Calculated properties

Compound & Symmetry & System & Functional & Remark & Result & measured \\
\hline
tetragonal Mg$_2$NbCu$_3$ & P4/mmm, #123 & - & r2SCAN meta-GGA & - & calculated band gap 0.00 eV & - \\
half-Heusler ZrRhBi & - & ε$_{biax}$ = +1% in the (001) plane & TASK & - & calculated band gap 1.17 eV & - \\
ZrNbAl6 & Cmmm & - & MACE-MPA-0 (machine-learned potential) & without LO-TO splitting & top zone-centre optical mode 384 1/cm & - \\
tetragonal ScRh$_2$NiB & P4/mmm, #123 & - & r2SCAN meta-GGA & without LO-TO splitting & top zone-centre optical mode 610 1/cm & - \\
hexagonal Hf$_4$C$_2$AsTe & P$\bar{6}$m2, #187 & - & HSE06 hybrid DFT & - & average volume per atom 16.6 Å³ per atom & - \\
hexagonal NaO & P6$_3$/mmc, #194 & - & r2SCAN meta-GGA & - & crystal density 2.669 g/cm3; average nearest-neighbor distance 1.965 angstrom; cell length a 3.673 angstrom; unit-cell parameter c 8.306 angstrom; O-site bond distance averaged over the first neighbor shell 1.558 angstrom & NaO (P-62m): density = 2.55 g/cm³ (293 K) \\
monoclinic Na$_4$HCl$_2$Br & P2/m, #10 & - & DFT (PBEsol) & - & hole effective mass (harmonic mean over directions) 1.863 mₑ; VRH shear modulus G 13.31 GPa; E$_{VRH}$ 33.49 GPa; Poisson's ratio (Hill) 0.258; polycrystalline longitudinal elastic wave velocity v$_l$ 4.181 km s⁻¹ & - \\
cubic CdPo & F$\bar{4}$3m, #216 & - & r2SCAN meta-GGA & - & cell length a 6.753 angstrom; crystal density 6.933 g/cm3; average nearest-neighbor distance 2.924 angstrom & a = 6.665 Å, density = 7.2 g/cm³ (sphalerite) \\
tetragonal SrMg$_2$Cu$_2$ & I4/mmm, #139 & - & optB88-vdW & without LO-TO splitting & top zone-centre optical mode 277 1/cm & - \\
orthorhombic MgSiAsP & I2$_1$2$_1$2$_1$, #24 & - & DFT-LDA & doubtful: it includes the strain energy of another functional's geometry & MgSiP$_2$–MgSiAs$_2$ mixing energy (I$\bar{4}$2d endmembers as reference) 4.420 meV atom⁻¹ & - \\
NbTaMo4 & Cmmm & +4.5% shear strain between [100] and [001] & DFT (PBEsol) & without LO-TO splitting & top zone-centre optical mode 268 1/cm & - \\
TaNbWC3 & Fmm2 & - & r2SCAN+rVV10 & - & average volume per atom 10.8 Å³ per atom & - \\
tetragonal W$_2$RhCu & I4/mmm, #139 & - & DFT (PBEsol) & - & bulk resistivity at room temperature 51.2 μΩ-cm & - \\
rock-salt ScN & Fm$\bar{3}$m, #225 & +3% axial strain in the [111] direction & HSEsol & - & average volume per atom 11.4 Å³ per atom & unstrained ScN (Fm-3m): volume = 10.94 Å³/atom (diffraction) \\
cubic ZrAgPdAl & F$\bar{4}$3m, #216 & - & DFT (PBEsol) & without LO-TO splitting & top zone-centre optical mode 229 1/cm & - \\
GaAl2N3 & P4/nmm & +2.4% biaxial strain in the (110) plane, other dimensions held & r2SCAN meta-GGA & - & energy relative to the unstrained structure 17.00 meV atom⁻¹; average in-plane stress (tensile positive) 12.42 GPa & - \\
tetragonal CsTl$_2$NbTe$_4$ & I$\bar{4}$2m, #121 & - & DFT (PBEsol) & - & hole effective mass (harmonic mean over directions) 0.450 mₑ; VRH shear modulus G 5.81 GPa; E$_{VRH}$ 15.59 GPa; C11 41.79 GPa; C12 9.72 GPa; C13 6.91 GPa & - \\
rhombohedral MgMoBr$_6$ & R$\bar{3}$, #148 & - & HSE06 hybrid DFT & - & C44 18.91 GPa; largest atomic spin magnetic moment 1.652 μB; Poisson's ratio (Hill) 0.222; polycrystalline longitudinal elastic wave velocity v$_l$ 3.168 km s⁻¹; shear sound speed (polycrystalline) 1.894 km s⁻¹; Debye characteristic temperature from elastic data 205.8 K & - \\
AlGa2P3Ge3S3 & P31m & - & rVV10 & - & bulk modulus 36 GPa & - \\
Mg2ZrO4 & C2/m & - & r2SCAN meta-GGA & - & E$_f$ -3.21 eV atom⁻¹ & - \\
orthorhombic Mg$_3$SSe$_2$ & Immm, #71 & - & evGW0@PBEsol & - & calculated band gap 3.19 eV & - \\
trigonal BaLaNi$_2$As$_2$ & P$\bar{3}$m1, #164 & - & SevenNet-l3i5 (machine-learned potential) & - & bulk modulus 75 GPa & - \\
monoclinic La$_4$N$_2$Te$_3$ & C2/c, #15 & - & r2SCAN meta-GGA & - & calculated band gap 1.48 eV & - \\
orthorhombic Ba$_2$AgO$_3$ & Immm, #71 & - & MACE-MPA-0 (machine-learned potential) & - & E$_f$ -1.94 eV atom⁻¹ & - \\
orthorhombic MgSeO$_4$ & Pmn2$_1$, #31 & - & BLYP & doubtful: it includes the strain energy of another functional's geometry & relative energy vs. the Cmcm polymorph 43.73 meV atom⁻¹ & - \\
rhombohedral GeSbS$_3$ & R$\bar{3}$, #148 & - & SevenNet-l3i5+D3(BJ) (machine-learned potential) & - & C44 12.21 GPa; Poisson's ratio (Hill) 0.323 & - \\
trigonal Ti$_6$As & P$\bar{3}$1m, #162 & - & PET-OMAD-S (machine-learned potential) & - & C44 46.65 GPa; Poisson's ratio (Hill) 0.359; polycrystalline longitudinal elastic wave velocity v$_l$ 5.460 km s⁻¹; shear sound speed (polycrystalline) 2.559 km s⁻¹; Debye characteristic temperature from elastic data 327.8 K & - \\
monoclinic AgNCO & P2$_1$/m, #11 & ε$_{biax}$ = +1% in the (001) plane & HSE06+D3 & - & calculated band gap 4.47 eV & - \\
trigonal ZrNbCSn & P$\bar{3}$m1, #164 & - & r2SCAN meta-GGA & - & DOS within ~0.2 eV of E$_F$ 0.385 states/eV per atom & - \\
rhombohedral La$_2$SnTe & R$\bar{3}$m, #166 & - & PET-OMat-S (machine-learned potential) & without LO-TO splitting & top zone-centre optical mode 127 1/cm & - \\
tetragonal CaAlSi & P4/nmm, #129 & - & rev-vdW-DF2 & - & DOS within ~0.2 eV of E$_F$ 0.641 states/eV per atom & - \\
monoclinic RbNa$_2$Sc$_3$Te$_6$ & Cm, #8 & - & DFT (PBEsol) & - & lowest zone-centre optic mode frequency (negative when imaginary) 62.65 1/cm & - \\